[PBE0] orthorhombic germanium monosulfide (Pnma, #62): computed lowest direct band-gap energy E_dir = 2.538 eV [measured: smallest direct gap 1.6 eV (single crystal, room-temperature absorption)]
[GW (G0W0 from PBE)] HfPtGe (F-43m), on the lattice of TiPtGe: computed lowest direct band-gap energy E_dir = 2.720 eV
[HSE06] AlB3N4 (P3m1), +1% biaxial strain in the (11-20) plane: computed lowest direct band-gap energy E_dir = 6.169 eV
[GW (G0W0 from PBE)] cubic BTO, +2% biaxial strain in the (001) plane: computed lowest direct band-gap energy E_dir = 2.993 eV [measured: unstrained BaTiO3 (Pm-3m): band gap 3.41 eV (thermal gap from high-temperature equilibrium conductivity (above 600 C), conductivity minimum vs PO2)]
[PBE0+D3(BJ)] orthorhombic magnesium hydride (Imma, #74), started as C2/m: computed lowest direct band-gap energy E_dir = 4.775 eV
[PBE+D3] orthorhombic AlB3As4 (Imm2, #44): computed lowest direct band-gap energy E_dir = 0.715 eV
[LDA] tetragonal cadmium tin arsenide (I-42d, #122), on the lattice of CdGeAs2 (remark: doubtful: the gap is so narrow that the bands may be crossed or inverted): computed lowest direct band-gap energy E_dir = 0.070 eV [measured: unstrained CdSnAs2 (chalcopyrite, I-42d): band gap 0.26 eV]
[GW (G0W0 from PBE)] KAgBr2 (P-3m1), +1.5% biaxial strain in the (0001) plane: computed lowest direct band-gap energy E_dir = 4.032 eV
[GW (G0W0 from PBE)] MoSSe (P-6m2), -2.4% biaxial strain in the (0001) plane, other dimensions held (remark: doubtful): computed lowest direct band-gap energy E_dir = 1.570 eV
[rev-vdW-DF2] tetragonal PbZnO2 (P4mm, #99): computed lowest direct band-gap energy E_dir = 1.810 eV
[PBEsol] monoclinic Ag5LaBa2S6 (C2/m, #12): computed lowest direct band-gap energy E_dir = 1.427 eV
[PBEsol] tetragonal nickel(II) fluoride (P4_2/mnm, #136), on the lattice of MnF2 (remark: doubtful): computed lowest direct band-gap energy E_dir = 0.985 eV [measured: unstrained NiF2 (P42/mnm): band gap 9.0 eV]
[HSE06@PBE] orthorhombic Hf2SnSiO8 (Imm2, #44): computed lowest direct band-gap energy E_dir = 4.369 eV
[r²SCAN+D4] Bi2TeSe (P3m1), +2.25% biaxial strain in the (0001) plane (remark: doubtful: the gap is so narrow that the bands may be crossed or inverted): computed lowest direct band-gap energy E_dir = 0.177 eV
[r²SCAN] Ge7SeTe6 (R3), -1.2% biaxial strain in the (0001) plane: computed lowest direct band-gap energy E_dir = 0.881 eV
[LAK] monoclinic NbTaLi2O6 (C2, #5): computed lowest direct band-gap energy E_dir = 4.397 eV
[PBEsol] monoclinic Zn2CdO3 (Cm, #8), +0.75% shear strain between [100] and [010]: computed lowest direct band-gap energy E_dir = 0.177 eV
[HSE06@PBE] monoclinic Zn3Cd3STe5 (Cm, #8), -1% biaxial strain in the (001) plane: computed lowest direct band-gap energy E_dir = 1.442 eV
[HSE06@PBE] cubic tungsten(VI) oxide (Pm-3m, #221), +1.6% biaxial strain in the (001) plane: computed lowest direct band-gap energy E_dir = 3.109 eV [measured: unstrained WO3 (P21/c): smallest direct gap 3.5 eV (direct optical gap, photoelectrochemical)]
[GW (G0W0 from PBE)] 4H-SiC (P63mc), +2% biaxial strain in the (0001) plane, other dimensions held: computed lowest direct band-gap energy E_dir = 4.229 eV [measured: unstrained SiC (3C, F-43m): smallest direct gap 6.0 eV (298 K)]
[HSE06] trigonal TiSn2S5Se (P3m1, #156) (remark: doubtful: the step to a band edge, which was taken from another method's bands, may not hold here): computed lowest direct band-gap energy E_dir = 0.888 eV
[r²SCAN] tetragonal Cd4SeTe3 (I-42m, #121), on the lattice of Hg4SeTe3: computed lowest direct band-gap energy E_dir = 1.026 eV
[HSE06@PBE] zinc(II) selenide, +3% biaxial strain in the (111) plane: computed lowest direct band-gap energy E_dir = 1.752 eV [measured: unstrained ZnSe (F-43m): band gap 2.8 eV (bulk)]
[PBEsol] t-zirconium dioxide, +1.5% uniaxial strain along [110], other dimensions held: computed lowest direct band-gap energy E_dir = 3.989 eV [measured: ZrO2 (tetragonal, P42/nmc): smallest direct gap 5.87 eV (film, nanostructure, 5 nm layers in Al2O3 nanolaminate, Al2O3 absorption subtracted, optical transmission and reflection)]
[HSE06@PBE] K2PtI6 (Fm-3m): computed lowest direct band-gap energy E_dir = 1.145 eV [measured: K2PtI6 (P4/mnc): band gap 1.36 eV (powder)]
[WC] wurtzite AlSb (P63mc): computed lowest direct band-gap energy E_dir = 0.973 eV [measured: AlSb (zincblende, F-43m): smallest direct gap 2.22 eV]
[PBE] tetragonal AlIn6Sb7 (I-4m2, #119) (remark: doubtful: the gap is so narrow that the bands may be crossed or inverted): computed lowest direct band-gap energy E_dir = 0.073 eV
[PBEsol+D3(BJ)] Ga2TeSe (P63mc), +3% biaxial strain in the (0001) plane, other dimensions held: computed lowest direct band-gap energy E_dir = 0.375 eV [measured: GaTe0.5Se0.5 (alloy, monoclinic, C2/m): band gap 1.8 eV (nanostructure, photoluminescence)]
[PBE0] tetragonal In2Sc3N5 (I4/mmm, #139), -2% biaxial strain in the (001) plane: computed lowest direct band-gap energy E_dir = 2.078 eV
[GW (G0W0 from PBE)] 2H-SiGe: computed lowest direct band-gap energy E_dir = 0.769 eV
[HSE06] TiSi2O6 (C222), at 3 GPa: computed lowest direct band-gap energy E_dir = 6.200 eV
[HSE06] rhombohedral TiMg2SiO6 (R3, #146): computed lowest direct band-gap energy E_dir = 5.255 eV